{"compound": "rock-salt BaO", "space_group": "Fm-3m", "method": "revTPSS", "electron effective mass m* [m₀]": 0.47, "lab value": "BaO (phase not stated): electron mass = 0.86 m_e (500 to 700 K, polaron, Hall mobility)"}
{"compound": "half-Heusler HfPtGe", "method": "GLLB-SC", "electron effective mass m* [m₀]": 0.87}
{"compound": "rhombohedral ordered SnSe0.5Te0.5", "space_group": "R-3m, #166", "system": "at 6 GPa", "method": "DFT (r2SCAN)", "calculated VBM–CBM gap [eV]": 0.00}
{"compound": "cubic rubidium lead bromide (RbPbBr3)", "space_group": "Pm-3m, #221", "system": "at 2 GPa", "method": "PET-OMat-S (machine-learned potential)", "remark": "without LO-TO splitting", "highest optical phonon frequency at Γ [cm^-1]": 123}
{"compound": "SnSe", "system": "sheet, -2% biaxial strain in its plane", "method": "revPBE", "remark": "doubtful: the cell's symmetry or starting geometry may have kept it from a lower structure", "valence band maximum below the vacuum level [eV]": 4.08}
{"compound": "monoclinic Ta2W3Ge5Si5", "space_group": "Cm, #8", "system": "uniaxial strain ε = -2.4% along [010]", "method": "DFT (PBEsol)", "unit-cell parameter a [Å]": 8.143, "unit cell dimension b [Å]": 4.533, "cell length c [Å]": 12.28, "crystal density [g/cc]": 11.00, "nearest-neighbor distance averaged over all atoms [Å]": 2.629, "minimum first-shell distance around Ta [Å]": 2.625}
{"compound": "BaMgF2I2", "space_group": "Cm", "method": "PBE0@PBE", "calculated minimum direct band gap [eV]": 4.389}
{"compound": "o-HfO2", "space_group": "Pca21, #29", "system": "ε_biax = +0.75% in the (001) plane", "method": "DFT (PBEsol)", "volume [Å3/atom]": 11.2, "lab value": "unstrained HfO2 (P21/c): volume = 11.53 Å³/atom (diffraction)"}
{"compound": "NbP", "space_group": "I41md", "system": "-1.6% uniaxial strain along [110]", "method": "DFT (r2SCAN)", "unit-cell parameter a [Å]": 3.310, "cell length c [Å]": 11.53, "crystal density [g/cc]": 6.512, "nearest-neighbor distance averaged over all atoms [Å]": 2.514, "minimum first-shell distance around Nb [Å]": 2.514, "longest Nb bond length in the first coordination shell [Å]": 2.550, "lab value": "unstrained NbP (NbAs type, I41md): a = 3.33, c = 11.38 Å; unstrained NbP (tetragonal, I41md): density = 6.5 g/cm³ (298 K)"}
{"compound": "orthorhombic cadmium vanadium oxide (CdVO3)", "space_group": "Cmmm, #65", "method": "B3LYP", "remark": "doubtful: it includes the strain energy of another functional's geometry", "ΔE relative to Cmcm [meV atom⁻¹]": 343.4}
{"compound": "rhombohedral titanium zirconium germanide (TiZr2Ge)", "space_group": "R-3m, #166", "method": "DFT (r2SCAN)", "remark": "not the ground state", "electronic density of states near the Fermi level (within about 0.4 eV) [states/eV per atom]": 0.737, "highest spin moment of any atom [μB]": 1.442}
{"compound": "cubic tin oxide (SnO2)", "space_group": "Fd-3m, #227", "method": "HSEsol", "calculated minimum direct band gap [eV]": 3.383, "lab value": "SnO2 (rutile, P42/mnm): band gap = 3.54 eV (298 K, direct)"}